Within PET-OMat (a learned potential that was trained on PBE), at its own relaxed structure and not DFT's, rutile OsO₂ is found to have a formation energy of -0.88 eV/atom. Measurements on OsO2 (P42/mnm) find a formation enthalpy of -295.8 kJ/mol (298.15 K, solid-electrolyte emf with DSC heat capacity).
Within LAK, trigonal Pd₃P₂S₈ [P3̄m1] is found to have a formation energy of -0.42 eV/atom.
rutile ZnF₂ [P4₂/mnm] was studied in RPBE, where its formation energy equals -2.21 eV/atom. Measurements on it find a formation enthalpy of -764.4 kJ/mol (298 K, fluorine bomb calorimetry).
cubic Laves phase HfCo₂ was studied in BEEF-vdW, where its Hf spin moment equals 0.19 μ_B and its Co spin moment equals 0.97 μ_B.
orthorhombic LaRh [Cmcm] was studied in MS2, where its formation energy equals -0.62 eV/atom. As measured, it has a formation enthalpy of -113 kJ/mol (298 K, high temperature calorimetry).
Within PBEsol, rock-salt HfC is found to have an aggregate shear modulus of 191 GPa, an aggregate Young's modulus of 456 GPa, an isotropic Poisson ratio ν of 0.195, an elastic constant C11 of 540 GPa, an elastic constant C12 of 104 GPa and an elastic constant C13 of 104 GPa. As measured, it has a shear modulus of 195 GPa (room-temperature experiment of Brown et al. 1966), a Young's modulus of 424.4 GPa (ceramic, 298 K, sample density 11.94 g/cm3), a Poisson's ratio of 0.17 (298 K), a C11 of 500 GPa and a C12 of 114 GPa (B1 NaCl, 298 K).
double perovskite Ca₃WO₆ was studied in PBEsol, where its cell volume per atom equals 12.7 Å³ per atom. Experiment gives Ca3WO6 (P21/c) a volume of 12.91 Å³/atom (diffraction).
orthorhombic CsOH [Cmc2₁] was studied in vdW-DF2, where its lattice parameter a equals 4.476 angstrom, its cell parameter along the b axis equals 12.009 angstrom and its lattice constant c equals 4.592 angstrom.
Within RPBE, CsCl-type TmCd is found to have an elastic constant C33 of 72.5 GPa, an elastic constant C44 of 42.5 GPa and an elastic constant C66 of 42.5 GPa.
almandine (Fe₃Al₂Si₃O₁₂) was studied in MS2, where its calculated smallest valence-to-conduction band separation at the same k-point equals 1.10 eV.
orthorhombic BaV₂O₆·H₂O [P2₁2₁2₁] was studied in HSE06+D3, where its calculated smallest valence-to-conduction band separation at the same k-point equals 4.91 eV.
LiMgVO4 [Cmcm] was studied in PBEsol (remark: of the electrons alone, at long wavelengths), where its refractive index equals 1.91 and its birefringence equals 0.0240.
Within LDA, tetragonal WSi₂ [I4/mmm] is found to have an aggregate shear modulus of 205 GPa, an aggregate Young's modulus of 478 GPa, an isotropic Poisson ratio ν of 0.168, an elastic constant C11 of 456 GPa, an elastic constant C12 of 130 GPa and an elastic constant C13 of 104 GPa. Measurements on it find a shear modulus of 204 GPa, a Young's modulus of 467.9 GPa, a Poisson's ratio of 0.15 (single crystal, ultrasonic pulse echo at room temperature), a C11 of 442.8 GPa, a C12 of 121.7 GPa and a C13 of 81 GPa.
Within PBE, monoclinic Tl₂TeI₆ [P2₁/c] is found to have a formation energy of -0.39 eV/atom.
Within HISS, tetragonal BaCuTeF [P4/nmm] (r²SCAN-relaxed geometry) is found to have a calculated bandgap energy of 2.26 eV. As measured, it has a band gap of 2.3 eV.
Within vdW-DF3-opt2, enargite-type Cu₃PS₄ is found to have a cell volume per atom of 17.3 Å³ per atom. As measured, Cu3PS4 (Pmn21) has a volume of 17.52 Å³/atom (diffraction).
hauerite (MnS₂) [Pa3̄] was studied in BEEF-vdW, where its formation energy equals -0.47 eV/atom. In the lab, it shows a formation enthalpy of -223.8 kJ/mol, or -0.7732 eV/atom (hauserite, 298.15 K).
orthorhombic perovskite NaMgF₃ was studied in HSE06, where its lattice parameter a equals 5.508 angstrom, its cell parameter along the b axis equals 7.673 angstrom and its lattice constant c equals 5.357 angstrom. When it is measured, a = 5.481, b = 7.633, c = 5.329 Å (4 K, diffraction, on the paper's own axes).
Within CAM-B3LYP, BiCuOSe [P4/nmm] (on the r2SCAN structure) is found to have a calculated bandgap energy of 3.54 eV. In the lab, it shows a band gap of 0.8 eV (ZrSiCuAs type, approximate).
cubic Yb₂Ti₂O₇ [Fd3̄m] was studied in PBEsol, where its elastic constant C33 equals 332 GPa, its elastic constant C44 equals 93.4 GPa and its elastic constant C66 equals 93.4 GPa.
Within BLYP, alpha-Cd₃P₂ is found to have a formation energy of -0.12 eV/atom. When Cd3P2 (P42/nmc) is measured, the formation enthalpy is -100.9 kJ/mol (298 K).
Within PBE, orthorhombic SbF₃ [Ama2] is found to have a lattice parameter a of 7.136 angstrom, a cell parameter along the b axis of 7.840 angstrom and a lattice constant c of 5.243 angstrom. In the lab, it shows a = 7.26, b = 7.46, c = 4.95 Å (diffraction, on the paper's own axes).
Within r²SCAN0, monoclinic Pb₄(BO₃)₂(SO₄) [P2₁/c] (r²SCAN-relaxed geometry) is found to have a calculated bandgap energy of 5.20 eV. In experiments on it, the band gap is 4.03 eV (monoclinic).
Within r²SCAN+D4, Cu3CdTi4O12 [Im-3] (remark: in its own antiferromagnetic order) is found to have a magnetic moment of 0.00 μB per atom.
Within revTPSS, orthorhombic Cs₃Cu₂I₅ [Pnma] (remark: it relaxed far from the starting structure) is found to have a cell volume per atom of 43.8 Å³ per atom. Experiment gives it a volume of 42.57 Å³/atom (diffraction).
triclinic La₄Cu₆MnS₁₀ [P1̄] was studied in revPBE, where its cell volume per atom equals 20.0 Å³ per atom. When La4Cu6MnS10 (P-1) is measured, the volume is 19.36 Å³/atom (diffraction).
Within r²SCAN with independent particles and HSE06's gap, where absorption reaches 1 per μm, ferroelectric SrBi₂Nb₂O₉ (r²SCAN-relaxed geometry) is found to have a calculated optical energy gap of 4.29 eV. Measurements on it find a band gap of 3.43 eV (powder, UV-visible absorption edge).
Within PBE0, β-MnS is found to have a lattice parameter a of 5.613 angstrom. As measured, it has a = 5.6 Å (β, cF8).
rock-salt YbSe [Fm-3m] was studied in revTPSS, where its aggregate shear modulus equals 44.1 GPa, its aggregate Young's modulus equals 106 GPa, its isotropic Poisson ratio ν equals 0.203, its elastic constant C11 equals 162 GPa, its elastic constant C12 equals 8.3 GPa and its elastic constant C13 equals 8.3 GPa.
Within optB88-vdW, orthorhombic SmAlO₃ is found to have a lattice parameter a of 5.327 angstrom, a cell parameter along the b axis of 7.514 angstrom and a lattice constant c of 5.311 angstrom. Experiment gives SmAlO3 (Pnma) a = 5.29, b = 7.474, c = 5.291 Å (diffraction, on the paper's own axes).
LuIr2 [Fd-3m] was studied in r2SCAN, where its cell volume per atom equals 17.3 Å³ per atom. In experiments on it, the volume is 17.18 Å³/atom (diffraction).
Within BLYP, tetragonal CuB₂O₄ [I4̄2d] is found to have a static dielectric constant κ of 8.2. Experiment gives it a static permittivity of 5.3 (tetragonal, ceramic, 293 K, terahertz time domain spectroscopy).